[DFT (PBEsol)] rock-salt KCl in Fm-3m, at 4 GPa: unit-cell edge length a = 5.946 Å, density = 2.356 g/cm³, average nearest-neighbor distance = 2.973 Å, d_min(K–first shell) = 2.973 Å, longest K–neighbour distance in the first coordination sphere = 2.973 Å, ΔV/V = -13.79 % [expt.: KCl (Fm-3m) at ambient pressure: a = 6.28 Å (298 K, x-ray diffraction); KCl (cubic, Fm-3m) at ambient pressure: density 1.98 g/cm³ (298 K)]
[DFT (PBEsol)] AlBAs₂ in P4̄m2: unit-cell edge length a = 3.642 Å, c = 5.415 Å, density = 4.339 g/cm³, average nearest-neighbor distance = 2.212 Å, d_min(Al–first shell) = 2.402 Å, longest Al–neighbour distance in the first coordination sphere = 2.402 Å
[r2SCAN meta-GGA] rock-salt NaCl in Fm3̄m: unit-cell edge length a = 5.584 Å, density = 2.229 g/cm³, average nearest-neighbor distance = 2.792 Å, mean separation ⟨d⟩ between sodium and its 6 closest neighbors = 2.792 Å [expt.: a = 5.64 Å (cubic), density 2.165 g/cm³ (rock salt)]
[DFT (PBEsol)] CsCl-type CsBr in Pm3̄m, under an applied pressure of 8 GPa: unit-cell edge length a = 3.899 Å, density = 5.962 g/cm³, average nearest-neighbor distance = 3.377 Å, d_min(Br–first shell) = 3.377 Å, longest Br–neighbour distance in the first coordination sphere = 3.377 Å, ΔV/V = -22.61 % [expt.: CsBr (cubic CsCl type, Pm-3m) at ambient pressure: a = 4.29 Å (quoted experimental value); CsBr (cubic, Pm-3m) at ambient pressure: density 4.44 g/cm³]